DFT results

With r2SCAN+U, we obtain for NiIr2O5 (C2/m) a maximum magnetic moment on an individual atom of 1.66 Bohr magnetons, a magnetisation μ0M of 0.00 T and a min(E_non-FM) − EFM of -16 meV per magnetic atom.
With vdW-DF3-opt2, we obtain for tetragonal AcBiOS₂ (P4/nmm) a ΔEf of -1.86 eV/atom.
With r2SCAN+rVV10, we obtain for tetragonal K₄Mg₂OsTaO₆F₆ (I4/mmm) an atomic volume of 12.3 Å³ per atom.
Calculations on AlPO4 (P-6m2) with DFT-r2SCAN yield an atomic volume of 15.1 Å³ per atom. In the lab, AlPO4 (P3121) shows a volume of 12.89 Å³/atom (diffraction).